Formula & Symmetry & Case & experimental value & Functional & Remark & Result \\
\hline
AlN & Fm-3m & - & - & r2SCAN meta-GGA & - & energy relative to wurtzite 168.2 meV/atom \\
PtIrSi2 & P21/m & -0.75% biaxial strain in the (100) plane & - & DFT (PBEsol) & - & longest center-to-vertex distance in the Ir coordination polyhedron 2.961 Å; (100) out-of-plane strain 0.475 % \\
MoTaN2 & P-6m2 & - & - & PET-OMAD-S (machine-learned potential) & - & G_VRH 173.8 GPa; Young's modulus E in the Hill approximation 443.7 GPa; c11 543.1 GPa; c12 198.4 GPa; c13 210.1 GPa; c33 674.4 GPa \\
FeWB8 & C2/m & - & - & PBE+rVV10L & doubtful: it includes the strain energy of another functional's geometry & ΔH_f -0.11 eV per atom \\
PtNiCo2Ge2Si2 & Pmm2 & - & - & r2SCAN+rVV10 & - & highest spin magnetic moment among all atomic sites 0.704 μB \\
Ga4AsSb2P & Pm & - & - & DFT (PBE) & - & ΔH_f -0.21 eV per atom \\
orthorhombic MgGeN2 & - & -0.75% biaxial strain in the (001) plane & - & DFT (PBE) & - & static relative permittivity 9.2 \\
InScCs2I6 & Fm-3m & - & - & DFT (PBE) & - & ΔH_f -1.37 eV per atom \\
Pb2Nb & P6222 & - & - & DFT (PBE) & - & mean density of states in a window of roughly ±0.2 eV centred on E_F 0.626 states/eV per atom; G_VRH 44.07 GPa; Young's modulus E in the Hill approximation 112.6 GPa; c11 134.1 GPa; c12 47.46 GPa; c13 51.43 GPa \\
GaInPAs & R3m & +1.5% biaxial strain in the (0001) plane & - & MACE-MPA-0 (machine-learned potential) & - & strain energy E_s 4.654 meV/atom; average in-plane stress (σ_xx + σ_yy)/2 (tensile > 0) 1.919 GPa \\
fcc Ni & - & - & volume = 10.94 Å³/atom (293 K, diffraction) & DFT (PBE) & - & V/N 10.9 Å3/atom \\
EuGe2 & P6/mmm & +3% biaxial strain in the (0001) plane & - & PET-OMat-S (machine-learned potential) & - & strain energy E_s 14.75 meV/atom; average in-plane stress (σ_xx + σ_yy)/2 (tensile > 0) 3.271 GPa \\
TiHfSi2 & P21/m & +2.4% biaxial strain in the (001) plane & - & DFT (PBEsol) & - & computed E_gap 0.00 eV \\
CeMg2Si2-type Pd2BaAs2 & - & - & - & WC & doubtful: it includes the strain energy of another functional's geometry & ΔH_f -0.76 eV per atom \\
AlAuO2 & P4/mmm & - & - & r2SCAN+D4 & - & average Fermi velocity 2.232 10⁵ m/s \\
FeLi3N2 & Ibam & - & - & RPBE & - & net spin moment 0.17 μ_B/atom \\